DFT results

TaReS₂Se₂ (R3m) by PBE+D3(BJ) → mean density of states in a window of roughly ±0.2 eV centred on E_F 0.674 states/eV per atom
TiCrC (P3m1), on the lattice of TiWC by DFT (PBE) → mean density of states in a window of roughly ±0.2 eV centred on E_F 0.902 states/eV per atom, mean Fermi velocity ⟨v_F⟩ 1.811 10⁵ m/s, spin polarisation of the electronic states near the Fermi level -43.22 %, maximum spin magnetic moment on a single atom 0.949 μ_B
CsCl-type ruthenium monoaluminide, -1% uniaxial strain along [111] by DFT (PBE) → mean density of states in a window of roughly ±0.2 eV centred on E_F 0.807 states/eV per atom, mean Fermi velocity ⟨v_F⟩ 5.479 10⁵ m/s, ΔE vs. the undeformed cell 1.407 meV/atom, uniaxial stress (tension positive) -3.286 GPa
FeIr₃ (Pm-3m) by DFT (PBE) (remark: not the ground state) → mean density of states in a window of roughly ±0.2 eV centred on E_F 1.226 states/eV per atom, spin polarisation of the electronic states near the Fermi level 33.47 %, G_VRH 161.9 GPa, VRH-averaged elastic modulus E 407.3 GPa, C11 441.2 GPa, C12 200.3 GPa
Hf₂C (R-3m) by DFT (r2SCAN) → mean density of states in a window of roughly ±0.2 eV centred on E_F 0.569 states/eV per atom, mean Fermi velocity ⟨v_F⟩ 3.881 10⁵ m/s
NbTaCSi (R3m), at 10 GPa by DFT (LDA) → mean density of states in a window of roughly ±0.2 eV centred on E_F 0.651 states/eV per atom, mean Fermi velocity ⟨v_F⟩ 4.970 10⁵ m/s
body-centered cubic lanthanum metal by DFT (r2SCAN) → mean density of states in a window of roughly ±0.2 eV centred on E_F 2.740 states/eV per atom, mean Fermi velocity ⟨v_F⟩ 2.923 10⁵ m/s
Ni₂PtCuAl₂ (P-4m2) by DFT (r2SCAN) → mean density of states in a window of roughly ±0.2 eV centred on E_F 0.589 states/eV per atom
CoCuSnBi (P3m1), on the lattice of AuCuSnBi by r2SCAN+rVV10 → mean density of states in a window of roughly ±0.2 eV centred on E_F 0.657 states/eV per atom, mean Fermi velocity ⟨v_F⟩ 4.786 10⁵ m/s, spin polarisation of the electronic states near the Fermi level -35.46 %, maximum spin magnetic moment on a single atom 1.562 μ_B
RuPtGeSi (P4mm) by DFT (LDA) → mean density of states in a window of roughly ±0.2 eV centred on E_F 0.406 states/eV per atom, mean Fermi velocity ⟨v_F⟩ 4.456 10⁵ m/s
TiSeTe (P-6m2), on the lattice of MoSeTe by PBE+D3(BJ) → mean density of states in a window of roughly ±0.2 eV centred on E_F 0.742 states/eV per atom
TiMoCN (P3m1), +1% uniaxial strain along [0001], other dimensions held by DFT (PBE) → mean density of states in a window of roughly ±0.2 eV centred on E_F 0.904 states/eV per atom, mean Fermi velocity ⟨v_F⟩ 2.552 10⁵ m/s, ΔE vs. the undeformed cell 1.763 meV/atom, uniaxial stress (tension positive) 5.397 GPa
Ta2Br (C2/m) by DFT (r2SCAN) → mean density of states in a window of roughly ±0.2 eV centred on E_F 0.733 states/eV per atom, mean Fermi velocity ⟨v_F⟩ 3.829 10⁵ m/s
Hf3Nb2C5 (R-3m), at 2.5 GPa by optB88-vdW → mean density of states in a window of roughly ±0.2 eV centred on E_F 0.295 states/eV per atom
Hf₄C₃N (Cmmm), +3% uniaxial strain along [100], other dimensions held by DFT (PBEsol) → mean density of states in a window of roughly ±0.2 eV centred on E_F 0.170 states/eV per atom, uniaxial stress (tension positive) 14.62 GPa
hexagonal close-packed nickel by DFT (PBEsol) → mean density of states in a window of roughly ±0.2 eV centred on E_F 2.066 states/eV per atom, spin polarisation of the electronic states near the Fermi level -83.15 %, maximum spin magnetic moment on a single atom 0.676 μ_B; vs measured: Ni (Fm-3m): ordered moment 0.6 μB (for Ni, reduced to saturation at 0 K)
SrPtAs (P6₃/mmc), -3.6% uniaxial strain along [1-100] by WC → mean density of states in a window of roughly ±0.2 eV centred on E_F 0.595 states/eV per atom, ΔE vs. the undeformed cell 10.17 meV/atom, uniaxial stress (tension positive) -3.866 GPa
Ti₄CN₂ (I4/mmm) by vdW-DF-cx → mean density of states in a window of roughly ±0.2 eV centred on E_F 0.601 states/eV per atom
PtPd₃SiGe₃ (Pm), -2% biaxial strain in the (001) plane by MS2 → mean density of states in a window of roughly ±0.2 eV centred on E_F 0.272 states/eV per atom
Ga₂Se₂Te (R-3m) by r2SCAN+rVV10 → mean density of states in a window of roughly ±0.2 eV centred on E_F 0.257 states/eV per atom
NbTiCSi (P4/mmm), at 4.5 GPa by DFT (PBEsol) → mean density of states in a window of roughly ±0.2 eV centred on E_F 0.436 states/eV per atom, mean Fermi velocity ⟨v_F⟩ 4.887 10⁵ m/s
RuCo3Ge2Si2 (Cm), -3% biaxial strain in the (001) plane by LDA (VWN) → mean density of states in a window of roughly ±0.2 eV centred on E_F 0.571 states/eV per atom
LaNi₂Sn₂ (I4/mmm), at 2 GPa by DFT (LDA) → mean density of states in a window of roughly ±0.2 eV centred on E_F 0.770 states/eV per atom
L12 Cu3Au (Pm-3m) by revPBE → mean density of states in a window of roughly ±0.2 eV centred on E_F 0.279 states/eV per atom
Ni₄SiGe₃ (Cm), -2.4% uniaxial strain along [100], other dimensions held by optB88-vdW → mean density of states in a window of roughly ±0.2 eV centred on E_F 0.365 states/eV per atom
NbSbBr (P-6m2), +1% biaxial strain in the (0001) plane, other dimensions held by rev-vdW-DF2 → mean density of states in a window of roughly ±0.2 eV centred on E_F 0.689 states/eV per atom, ΔE vs. the undeformed cell 1.683 meV/atom, avg. in-plane stress (+ = tension) 1.471 GPa
Zr₄TiC₂N₃ (I4/mmm) by DFT (PBEsol) → mean density of states in a window of roughly ±0.2 eV centred on E_F 0.306 states/eV per atom
TiWO₅ (Amm2), -3% biaxial strain in the (100) plane by DFT (PBE) → mean density of states in a window of roughly ±0.2 eV centred on E_F 0.096 states/eV per atom, avg. in-plane stress (+ = tension) -16.81 GPa
Pb₂TiTaO₆ (P4/mmm), -1% uniaxial strain along [100] by DFT (PBEsol) → mean density of states in a window of roughly ±0.2 eV centred on E_F 0.291 states/eV per atom, spin polarisation of the electronic states near the Fermi level 15.19 %, ΔE vs. the undeformed cell 1.349 meV/atom, uniaxial stress (tension positive) -3.121 GPa
Mn₅FeSn₂ (Amm2), on the lattice of Mn5FeGe2 by DFT (PBEsol) → mean density of states in a window of roughly ±0.2 eV centred on E_F 0.824 states/eV per atom, spin polarisation of the electronic states near the Fermi level 38.33 %, maximum spin magnetic moment on a single atom 1.521 μ_B
PdNi3 (C2/m), +1.6% uniaxial strain along [001] by DFT (PBE) → mean density of states in a window of roughly ±0.2 eV centred on E_F 1.677 states/eV per atom, spin polarisation of the electronic states near the Fermi level -78.80 %, maximum spin magnetic moment on a single atom 0.736 μ_B, ΔE vs. the undeformed cell 1.192 meV/atom, uniaxial stress (tension positive) 2.075 GPa
Sn2Ge3Si3 (Cm), -0.5% uniaxial strain along [100] by vdW-DF2 → mean density of states in a window of roughly ±0.2 eV centred on E_F 0.062 states/eV per atom, ΔE vs. the undeformed cell 0.199 meV/atom, uniaxial stress (tension positive) -0.485 GPa